Computed values

According to r2SCAN, corundum-type Mg4Ta2O9 in P-3c1 has an average volume per atom of 10.7 Å³ per atom. Measurements on it find a volume of 10.82 Å³/atom (diffraction).
At the r2SCAN level, hexagonal WC in No. 187 shows an average volume per atom of 10.5 Å³ per atom. As measured, it has a volume of 10.32 Å³/atom (diffraction).
According to rVV10, C18H12N6NiS4 in No. 2 (at 4 GPa) (remark: doubtful: the cell isn't fully relaxed) has an average volume per atom of 10.6 Å³ per atom. Experiment gives C18H12N6NiS4 (P-1) at ambient pressure a volume of 12.39 Å³/atom (15 K, diffraction).
At the PBEsol level, Ti2Ni6B in No. 225 shows an average volume per atom of 11.0 Å³ per atom.
At the WC level, BiTe in No. 225 shows an average volume per atom of 32.7 Å³ per atom. Measurements on BiTe (Fm-3m) find a volume of 33.85 Å³/atom (diffraction).
According to EAM (force field), Co2Ag3Cu3 in No. 38 has an average volume per atom of 13.9 Å³ per atom.
According to PBEsol, Cs2UO2Cl4 in No. 12 has an average volume per atom of 28.6 Å³ per atom. Measurements on it find a volume of 28.39 Å³/atom (20 K, diffraction).
According to LAK, LaYAl2O6 in No. 44 (at 12 GPa) has an average volume per atom of 10.2 Å³ per atom.
According to vdW-DF2, Sc2S3 in No. 166 has an average volume per atom of 23.5 Å³ per atom.
According to r2SCAN, Mg2B3 in No. 12 (remark: doubtful: the cell's symmetry or starting geometry may have kept it from a lower structure) has an average volume per atom of 13.5 Å³ per atom.
At the PBEsol level, Al7Sb5As2 in No. 160 (at 1.5 GPa) shows an average volume per atom of 26.8 Å³ per atom.
According to MACE-MPA-0+D3(BJ) (machine-learned potential), C6H4BrNO3 in P21/c (at 2 GPa) has an average volume per atom of 11.3 Å³ per atom. Experimentally, C6H4BrNO3 (P21/c) at ambient pressure has a volume of 12.58 Å³/atom (293 K, diffraction).
At the r2SCAN+rVV10 level, Mn2Cl2BrI in No. 160 (-0.5% uniaxial strain along [0001]) shows an average volume per atom of 26.1 Å³ per atom.
At the r2SCAN level, Co3P2O8 in No. 2 shows an average volume per atom of 11.2 Å³ per atom. Experimentally, Co3P2O8 (P21/c) has a volume of 11.17 Å³/atom (diffraction).
According to r2SCAN, Mg4BiSe2Cl in No. 139 has an average volume per atom of 22.4 Å³ per atom.
According to r2SCAN, YCoIn5 in No. 123 has an average volume per atom of 22.0 Å³ per atom.
According to PET-OMAD-S (machine-learned potential), CaCu6Ge2 in No. 123 has an average volume per atom of 14.5 Å³ per atom.
According to PET-OMat-S (machine-learned potential), TiAl3-type Pd3In in No. 139 has an average volume per atom of 16.4 Å³ per atom.
According to r2SCAN, LaPtAu2 in No. 15 (at 4.5 GPa) has an average volume per atom of 20.9 Å³ per atom.
At the PBEsol level, CuGa3 in No. 65 shows an average volume per atom of 15.6 Å³ per atom.
According to PBEsol, Ag4Hg2Sn2SeS3Te4 in No. 8 has an average volume per atom of 28.6 Å³ per atom.
According to MACE-MPA-0 (machine-learned potential), Sn2CdS3 in No. 65 (Amm2 order) has an average volume per atom of 23.7 Å³ per atom.
At the LDA level, Ruddlesden-Popper Ba2SnO4 shows an average volume per atom of 15.9 Å³ per atom. Measurements on Ba2SnO4 (I4/mmm) find a volume of 16.17 Å³/atom (diffraction).
At the PBEsol level, Zr2CoAs2 in No. 194 shows an average volume per atom of 16.9 Å³ per atom.